Simulation summary

r²SCAN run on GeIn4S4 in Pa-3 finished: volume = 25.9 Å³ per atom; vs expt.: volume = 24.75 Å³/atom (diffraction)
r²SCAN run on RuTmZn in Imma finished: volume = 17.3 Å³ per atom
r²SCAN run on Mg2Si in Fm-3m finished: volume = 21.1 Å³ per atom; vs expt.: volume = 21.34 Å³/atom (diffraction)
r²SCAN run on LaTh31 in Pm-3m finished: volume = 32.2 Å³ per atom